Computed values

Formula & Symmetry & Case & Theory & Result & expt. \\
\hline
PdSbO4 (100) surface & #109 & - & r2SCAN meta-GGA & electron work function 6.49 eV & - \\
HfGe2F8 (001) surface & #12 & - & r2SCAN+rVV10 & ionisation energy 7.36 eV & - \\
CsC7Bi3 & #174 & - & a learned potential, on slabs that it relaxed and DFT didn't & mean surface energy γ of the equilibrium morphology (slabs relaxed by ML force field, not by DFT) 0.39 J m⁻²; Wulff area fraction of the main facet family from slabs relaxed with a machine-learning potential but not with DFT 75 %; Wulff shape flatness (MLIP-relaxed slabs, no DFT relaxation) 7.37; equilibrium crystal shape (ECS) elongation from MLFF-relaxed slabs without DFT relaxation 1; sphericity Ψ of the Wulff construction from slabs optimized with a machine-learned interatomic potential and not with DFT 0.53 & - \\
chalcopyrite InCuTe2 & - & - & HSEsol & enthalpy of formation -0.40 eV per atom & formation enthalpy = -107.1 kJ/mol \\
SrAs2O6 & #162 & ion: Mn2+, site: Sr & a hybrid's calculation of manganese's light (HSE06 ΔSCF on r2SCAN+U's structure, scaled to measurement) & E_em(Mn²⁺) 2.55 eV & - \\
Y2AlSiSe4 & P-3m1 & - & HSE06 hybrid DFT & enthalpy of formation -1.48 eV per atom & - \\
GaSc2Te (012) surface & #11 & - & r2SCAN meta-GGA & surface energy 0.76 J m⁻² & - \\
CaSrBaH4Cl2 & #107 & - & DD-RSH-CAM with spin-orbit coupling & theoretical band gap 4.67 eV & - \\